First-principles data

Formula & Space group & Case & Theory & Remark & Volume per atom [Å3/atom] & experimental value \\
\hline
MgMnRhPt & F-43m & - & rMS-RPBEl & - & 14.7 & - \\
Zn2HgSe3 & P1, no. 1 & - & r2SCAN+rVV10 & - & 22.1 & - \\
SC16 gallium arsenide & - & uniaxially strained by +2% along [110] & r2SCAN & - & 21.3 & unstrained GaAs (F-43m): volume 22.59 Å³/atom (diffraction) \\
BaAlBr6 & Fm-3m, no. 225 & at 6 gigapascals & MS-B86bl & - & 37.9 & - \\
niobium oxide dibromide & C2, no. 5 & - & rev-vdW-DF2 & - & 22.9 & - \\
Hg2Zn2S3Te & R3m, no. 160 & +0.5% (11-20) biaxial strain & PET-MAD-S 1.6 (machine-learned potential) & - & 24.8 & - \\
VIrRhCo & Pmmm, no. 47 & at 8 gigapascals & SevenNet-l3i5 (machine-learned potential) & - & 12.7 & - \\
ordered HgSi0.25Ge0.75 & Pmm2, no. 25 & - & r2SCAN & - & 27.1 & - \\
C8H6N2O2Te4 & P-1, no. 2 & +1% (010) biaxial strain & HSE06+D3(BJ) & - & 14.1 & - \\
GeSb2S4 & I-4m2, no. 119 & - & PBEsol & - & 22.4 & - \\
Y3Ir & Cmcm & at 8 GPa & PET-MAD-S 1.6 (machine-learned potential) & - & 24.0 & - \\
ordered Sn0.75Ge0.25Se & R3m, no. 160 & uniaxially strained by +1% along [0001] & PBEsol & - & 25.9 & - \\
Ca2LaPt2PdGa3 & Amm2 & at 3 GPa & rVV10 & - & 20.7 & - \\
Co4Al3Ge & P4/mmm, no. 123 & at 10 gigapascals & SevenNet-0 (machine-learned potential) & - & 11.3 & - \\
ZrSn3Se8 & P-3m1, no. 164 & - & PET-OMat-S+D3(BJ) (machine-learned potential) & - & 25.5 & - \\
silicon tetrabromide & C2/c, no. 15 & - & r2SCAN+D3(BJ) & - & 33.5 & SiBr4 (P21/c): volume 33.91 Å³/atom (147 K, diffraction) \\
Ti6C3N & C2, no. 5 & - & r2SCAN & - & 11.9 & - \\
Ti2Nb2CrN5 & R-3m, no. 166 & ordered R-3m structure with 43% unlike-atom pairs & PBEsol & - & 9.6 & - \\
ordered NiZr0.5Ti0.5 & C2/m, no. 12 & at 7.5 gigapascals & EAM (force field) & doubtful: it relaxed to a cell whose proportions differ from the given one's by over 8% & 14.2 & - \\
Sc3Ag2In & P4/mmm, no. 123 & - & PBEsol & - & 20.2 & - \\
Hf3Pt & Cmcm & - & r2SCAN & - & 20.6 & - \\
BeZn3TeS3 & R3m, no. 160 & - & PET-MAD-S 1.6 (machine-learned potential) & - & 20.2 & - \\
Cr2Os & Fd-3m, no. 227 & - & PBEsol & - & 11.9 & - \\
BaSbO3 & C2/m, no. 12 & uniaxially strained by +1.5% along [001] & PBEsol & - & 15.1 & - \\